Calculated properties

At the HSE06 level, ScO2 (C2/m) (+2.4% biaxial strain in the (001) plane) shows a lattice constant a of 6.710 Å, a b of 3.444 Å, a c-axis length of 5.609 Å, a mass density of 3.963 g/cm^3, a nearest-neighbor distance averaged over all atoms of 1.860 Å and a shortest O–neighbor distance in the first coordination shell of 1.430 Å.
At the PBEsol level, MnTiVO4 (Cm) shows a lattice constant a of 10.36 Å, a b of 2.926 Å, a c-axis length of 5.316 Å, a mass density of 5.066 g/cm^3, a nearest-neighbor distance averaged over all atoms of 1.982 Å and a conventional unit cell angle β of 117.6 degrees.
In experiments on unstrained C (hexagonal diamond (lonsdaleite, 2H), P63/mmc), the density is 3.52 g/cm³ (theoretical density from lattice constants). According to r²SCAN, C (C2/m) (-0.5% uniaxial strain along [100]) has a lattice constant a of 7.009 Å, a b of 2.515 Å, a c-axis length of 4.284 Å, a mass density of 3.287 g/cm^3, a nearest-neighbor distance averaged over all atoms of 1.515 Å and a shortest C–neighbor distance in the first coordination shell of 1.513 Å.
According to r²SCAN, TiHf2NbO8 (C222) has a lattice constant a of 5.588 Å, a b of 10.24 Å, a c-axis length of 5.582 Å, a mass density of 6.504 g/cm^3 and a nearest-neighbor distance averaged over all atoms of 2.005 Å.
Experiment gives Li5NBr2 (Immm) a = 6.024, b = 11.796, c = 3.907 Å (powder X-ray diffraction, on the paper's own axes). At the HSE06 level, Li5NBr2 (Immm) (+3% biaxial strain in the (001) plane) shows a lattice constant a of 3.999 Å, a b of 6.199 Å, a c-axis length of 11.57 Å, a mass density of 2.415 g/cm^3, a nearest-neighbor distance averaged over all atoms of 2.127 Å and a shortest Li–neighbor distance in the first coordination shell of 1.912 Å.
At the r²SCAN level, Cd2HfZrN4 (P2/m) shows a lattice constant a of 5.720 Å, a b of 3.302 Å, a c-axis length of 5.738 Å, a mass density of 8.944 g/cm^3 and a nearest-neighbor distance averaged over all atoms of 2.279 Å.
At the r²SCAN level, Cu3AsTe4 (Pmn2_1) shows a lattice constant a of 8.421 Å, a b of 7.231 Å, a c-axis length of 6.948 Å, a mass density of 6.090 g/cm^3, a nearest-neighbor distance averaged over all atoms of 2.554 Å and a shortest Te–neighbor distance in the first coordination shell of 2.530 Å.
According to r²SCAN, PbVO3 (P21/m) (no spin) has a lattice constant a of 6.163 Å, a b of 3.940 Å, a c-axis length of 6.261 Å, a mass density of 7.025 g/cm^3 and a nearest-neighbor distance averaged over all atoms of 1.878 Å.
According to r²SCAN, Pd3Se4 (C2/m) (-1% uniaxial strain along [100]) has a lattice constant a of 12.73 Å, a b of 3.847 Å, a c-axis length of 6.405 Å, a mass density of 7.671 g/cm^3, a nearest-neighbor distance averaged over all atoms of 2.548 Å and a shortest Pd–neighbor distance in the first coordination shell of 2.532 Å.
At the PBEsol level, K2ScTlCl6 (R3) shows a lattice constant a of 7.480 Å, a c-axis length of 37.54 Å, a mass density of 2.959 g/cm^3 and a nearest-neighbor distance averaged over all atoms of 2.660 Å.
At the HSE06+D3 level, C4H20B4Cl2N2O6 (P-1) (+1.6% uniaxial strain along [010]) shows a lattice constant a of 5.218 Å, a b of 8.697 Å, a c-axis length of 9.167 Å, a mass density of 1.412 g/cm^3, a nearest-neighbor distance averaged over all atoms of 1.152 Å and a shortest H–neighbor distance in the first coordination shell of 0.981 Å.
Experimentally, V2MoO8 (Cmm2) has a = 3.62, b = 19.4, c = 4.13 Å (diffraction, on the paper's own axes). According to r²SCAN, V2MoO8 (Cmm2) has a lattice constant a of 3.655 Å, a b of 19.21 Å, a mass density of 3.783 g/cm^3, a nearest-neighbor distance averaged over all atoms of 1.729 Å and a longest Mo bond length in the first coordination shell of 1.902 Å.
At the PBE+U level, GdFe9Ga4B (I4/mcm) shows a lattice constant a of 8.404 Å and a c-axis length of 11.51 Å.
In experiments on unstrained In2O3 (cubic bixbyite, Ia-3), the density is 7.17 g/cm³ (298 K). At the r²SCAN level, In2O3 (C2/m) (+1.5% biaxial strain in the (001) plane) shows a lattice constant a of 13.91 Å, a b of 3.359 Å, a c-axis length of 8.174 Å, a mass density of 7.376 g/cm^3, a nearest-neighbor distance averaged over all atoms of 2.137 Å and a shortest In–neighbor distance in the first coordination shell of 2.111 Å.
At the PBEsol level, La2YMn4Sn4 (Immm) (remark: not the ground state) shows a lattice constant a of 4.625 Å, a b of 7.054 Å, a c-axis length of 14.93 Å, a mass density of 7.235 g/cm^3 and a nearest-neighbor distance averaged over all atoms of 2.797 Å.
According to HSE06+D3, C5H5ClIN (P2_1/m) (-1.5% uniaxial strain along [001]) has a lattice constant a of 6.959 Å, a b of 6.592 Å, a c-axis length of 8.370 Å, a mass density of 2.141 g/cm^3, a nearest-neighbor distance averaged over all atoms of 1.242 Å and a shortest N–neighbor distance in the first coordination shell of 1.047 Å.
At the HSE06 level, Ba2TlNbO6 (R-3) (+0.8% uniaxial strain along [0001]) shows a lattice constant a of 5.931 Å, a c-axis length of 14.61 Å, a mass density of 7.476 g/cm^3, a nearest-neighbor distance averaged over all atoms of 2.166 Å, a shortest Nb–neighbor distance in the first coordination shell of 1.980 Å and a longest Nb bond length in the first coordination shell of 1.980 Å.
At the rev-vdW-DF2 level, Ta2Te8ICl (C2) shows a lattice constant a of 8.915 Å, a b of 13.28 Å, a c-axis length of 6.699 Å, a mass density of 6.946 g/cm^3, a nearest-neighbor distance averaged over all atoms of 2.881 Å and a conventional unit cell angle β of 111.4 degrees.
At the r²SCAN level, In2Ga2AlSb5 (C222_1) (+1% biaxial strain in the (001) plane) shows a lattice constant a of 6.374 Å, a b of 31.91 Å, a c-axis length of 6.245 Å, a mass density of 5.254 g/cm^3, a nearest-neighbor distance averaged over all atoms of 2.714 Å and a shortest Al–neighbor distance in the first coordination shell of 2.679 Å.
At the r²SCAN level, LuIrAl (P-62m) (-1.2% biaxial strain in the (0001) plane) shows a lattice constant a of 6.843 Å, a c-axis length of 4.037 Å, a mass density of 11.99 g/cm^3, a nearest-neighbor distance averaged over all atoms of 2.691 Å, a shortest Ir–neighbor distance in the first coordination shell of 2.607 Å and a longest Ir bond length in the first coordination shell of 2.886 Å.
When GaSe (phase not stated) is measured, the density is 5.03 g/cm³ (298 K). At the r²SCAN level, GaSe (Fm-3m) shows a lattice constant a of 5.475 Å, a mass density of 6.019 g/cm^3 and a nearest-neighbor distance averaged over all atoms of 2.737 Å.
According to r²SCAN, PdIn5 (P4/mmm) (-1.5% uniaxial strain along [110]) has a lattice constant a of 4.592 Å, a c-axis length of 7.122 Å, a mass density of 7.525 g/cm^3, a nearest-neighbor distance averaged over all atoms of 2.825 Å, a shortest In–neighbor distance in the first coordination shell of 2.782 Å and a longest In bond length in the first coordination shell of 3.279 Å.
At the r²SCAN level, Ba3MnBi2O9 (P-3m1) shows a lattice constant a of 5.927 Å, a c-axis length of 7.290 Å, a mass density of 7.703 g/cm^3 and a nearest-neighbor distance averaged over all atoms of 2.220 Å.
At the PBEsol level, InCuO (Cmme) (at 5 GPa) shows a lattice constant a of 6.028 Å, a b of 8.832 Å, a c-axis length of 3.323 Å, a mass density of 7.298 g/cm^3, a nearest-neighbor distance averaged over all atoms of 1.988 Å and a shortest O–neighbor distance in the first coordination shell of 1.836 Å.